First-principles data

## tetragonal InCr₄CoSe₈ (I4̄m2), As-for-Se substitution (next to 3 Cr and 1 In), 1 in 16
PBEsol+DMFT results
long-time d-shell moment in the paramagnet (maximum over sites): 3.192 μ_B
maximum equal-time d-shell moment: 3.416 μ_B

## trirutile-type MgTa₂O₆, Au-for-Ta substitution, 1 in 8
RS-DDH results
remark: doubtful
calculated largest eigenvalue gap in the neighborhood of the Fermi level: 2.651 eV
expt.: MgTa2O6 (P42/mnm): optical gap = 4.28 eV (at an unstated temperature, from the absorption edge in transmission, on a single crystal)

## triclinic Ge₈SSe₂Te₅ (P1)
mBEEF results
calculated energy of the lowest unoccupied state relative to the highest occupied state: 0.566 eV

## CaThBr6 (Pmma), sheet, 2 layers
SCAN+rVV10 results
remark: doubtful: the cell may not be fully relaxed
VBM depth below vacuum: 6.79 eV

## trigonal NbS (P3̄m1), F-for-S substitution, 1 in 18
GGA-PBEsol results
ΔE_sub: -0.15 eV

## monoclinic In₂SnBr₂I₂(110) surface (C2/m), 12.4 Å film
rMS-RPBEl results
electron affinity χ: 3.41 eV

## monoclinic Ti₄TaGe₃ (C2/c), As-for-Ge substitution (next to 2 Ge and 8 Ti), 1 in 12
DFT-LDA results
remark: doubtful: it includes the strain energy of another functional's geometry
ΔE_sub: -0.34 eV

## hexagonal Ti₄C₂AsP(112̄0) surface (P6̄m2), 4.7 Å film
v2-sregTM results
work function φ: 4.14 eV